Calculated properties

## InAl4As2P3 (R3m)
MACE-MPA-0 (machine-learned potential) results
remark: without LO-TO splitting
maximum zone-center phonon frequency (no LO-TO splitting): 426 cm-1

## WNbGeSi3 (Cm)
PET-OMAD-S (machine-learned potential) results
K0: 179 GPa

## V4Ta (R-3m)
GGA-PBEsol results
ρλ figure of merit for c-axis transport: 5.225 10⁻¹⁶ Ω m²
Poisson's ratio νH in the Hill approximation: 0.399
polycrystalline longitudinal elastic wave velocity vl: 5.257 km s⁻¹
transverse sound velocity vt of the polycrystalline aggregate: 2.154 km s⁻¹
Debye temperature derived from elastic moduli: 301.7 K

## Ti4CuGaC2 (P-6m2)
rMS-RPBEl results
D(E) averaged from about 0.2 eV below to about 0.2 eV above EF: 0.677 states/eV per atom

## WHfS3Se (P3m1)
rVV10 results
lowest ω_opt(Γ) (< 0 if imaginary): 26.16 cm-1

## NbCoGa2 (P4/mmm), -3% uniaxial strain along [100]
HSE results
remark: without LO-TO splitting
maximum zone-center phonon frequency (no LO-TO splitting): 250 cm-1

## CdSnZn2Te4 (C2/m)
GGA-PBEsol results
lowest ω_opt(Γ) (< 0 if imaginary): 47.26 cm-1

## ZrCu3 (P63/mmc)
r2SCAN+SOC results
formation enthalpy: -0.08 eV per atom

## cotunnite HfO2 (Pnma), +2.4% biaxial strain in the (001) plane
r²SCAN results
volume per atom: 10.2 Å3/atom
experiment: unstrained HfO2 (P21/c): volume 11.53 Å³/atom (diffraction)

## LaSF (R-3m)
PET-MAD-S 1.6 (machine-learned potential) results
energy relative to the P4/nmm phase: 112.7 meV atom⁻¹

## BaLaAgS3 (Cmcm), +3% uniaxial strain along [001], other dimensions held
MACE-MPA-0 (machine-learned potential) results
remark: without LO-TO splitting
maximum zone-center phonon frequency (no LO-TO splitting): 250 cm-1

## AuGaTe2 (I-42d), +1.2% uniaxial strain along [110]
LDA results
strain-induced change in total energy: 0.792 meV atom⁻¹
σ (uniaxial, tension positive): 0.759 GPa

## Cu4SnGeS6 (Cm), +2% biaxial strain in the (100) plane
PET-OMat-S (machine-learned potential) results
volume per atom: 20.1 Å3/atom

## In3Al3NP5 (P3m1), +1.5% uniaxial strain along [1-100]
HSE results
volume per atom: 21.4 Å3/atom

## Mg3BN3 (P4/mmm)
PET-OMat-S (machine-learned potential) results
C44: 34.48 GPa
Poisson's ratio νH in the Hill approximation: 0.290
polycrystalline longitudinal elastic wave velocity vl: 8.180 km s⁻¹
transverse sound velocity vt of the polycrystalline aggregate: 4.449 km s⁻¹
Debye temperature derived from elastic moduli: 666.2 K

## Li2Al2S3Se (C2)
r2SCAN+D3(BJ)-ATM results
formation enthalpy: -1.46 eV per atom

## Cs2SnSe3 (Cmcm)
GGA-PBEsol results
remark: without LO-TO splitting
maximum zone-center phonon frequency (no LO-TO splitting): 244 cm-1

## BaSrLa2I10 (C2)
HSE results
remark: doubtful: it includes the strain energy of another functional's geometry
formation energy referenced to the C2/c phases of BaLaI5 and SrLaI5: 0.977 meV atom⁻¹

## TaRu5Si4 (P4/mmm)
HSE results
formation enthalpy: -0.79 eV per atom

## CuInGeS4 (I-4), +1% biaxial strain in the (100) plane
r²SCAN results
calculated minimum direct band gap: 1.488 eV

## 2H-YCuO2 (P63/mmc), at 5 GPa
HSE06+BSE results
binding energy of the lowest zero-momentum exciton: 0.854 eV
589 nm refractive index with excitonic contributions included: 2.381

## cubic KTaO3, +2.4% shear strain between [001] and [110]
HSE results
calculated minimum direct band gap: 4.133 eV
strain-induced change in total energy: 2.494 meV atom⁻¹
τ: 2.629 GPa
experiment: unstrained KTaO3 (Pm-3m): smallest direct gap 4.35 eV (single crystal, spectroscopic ellipsometry)

## CdHg5Se2Te4 (Cm)
MACE-MPA-0 (machine-learned potential) results
Hill-averaged shear modulus GH: 13.77 GPa
Hill Young's modulus EH: 36.69 GPa
Poisson's ratio νH in the Hill approximation: 0.333
polycrystalline longitudinal elastic wave velocity vl: 2.787 km s⁻¹
transverse sound velocity vt of the polycrystalline aggregate: 1.396 km s⁻¹
Debye temperature derived from elastic moduli: 142.6 K

## TiPtPdZn (I-4m2)
r²SCAN results
D(E) averaged from about 0.2 eV below to about 0.2 eV above EF: 0.453 states/eV per atom
average vF: 1.870 10⁵ m/s